DFT results

calcite lutetium orthoborate, (0001) plane strained biaxially by -2%
functional: r²SCAN
atomic volume: 11 Å^3/atom
experiment: unstrained LuBO3 (R-3c): volume = 11.31 Å³/atom (diffraction)

CsRbGe2I6 (space group P4/mmm)
functional: PBEsol
mass per unit volume: 4.638 g/cm^3
average nearest-neighbor distance: 3.170 Å
a: 5.862 Å
cell length c: 11.72 Å
mean bond length between the Ge site and its 6 nearest neighbours: 2.931 Å

InGa2As3 (space group Imm2), +4.5% uniaxial deformation along [001]
functional: PBE
frequency of the lowest Γ-point optical mode (negative values denote imaginary frequencies): 58.22 cm⁻¹

tantalum(V) oxide (Ta2O5) (space group Cmmm), +2% equibiaxial strain in (100), other strain components zero
functional: optB88-vdW
ΔE vs. the undeformed cell: 19.15 meV per atom
mean in-plane normal stress in the tension-positive convention: 10.44 GPa

Zr3SiO8 (space group P4/mmm)
functional: SevenNet-l3i5 (machine-learned potential)
ΔE_f: -2.8 eV per atom

Ti3TaSi8 (space group Cm)
functional: LDA
density of electronic states g(E) within roughly 0.4 eV on either side of the Fermi level: 0.358 states/eV per atom

B3N2P (space group Imm2), +4.5% shear strain between [001] and [100]
functional: PBE+D3
ΔE vs. the undeformed cell: 13.39 meV per atom
shearing stress (τ): 12.31 GPa

CoPdCu (space group P-3m1)
functional: PBEsol
mass per unit volume: 10.29 g/cm^3
average nearest-neighbor distance: 2.549 Å
a: 2.607 Å
cell length c: 12.55 Å
mean bond length between the Cu site and its 12 nearest neighbours: 2.589 Å

Zn2Cd2Se3Te (space group Pmm2)
functional: SevenNet-l3i5 (machine-learned potential)
compression modulus: 47 GPa

CaSn2ZnO4 (space group P4mm)
functional: rev-vdW-DF2
computed electronic band gap: 1.6 eV

Cr3Si-type Ti3Pt, +1.5% uniaxial deformation along [111]
functional: PET-OMat-S (machine-learned potential)
ΔE vs. the undeformed cell: 1.546 meV per atom
uniaxial stress (+ tensile, − compressive): 2.152 GPa

Ti6GaAlC2 (space group P4/mmm)
functional: PBEsol
ΔE_f: -0.7 eV per atom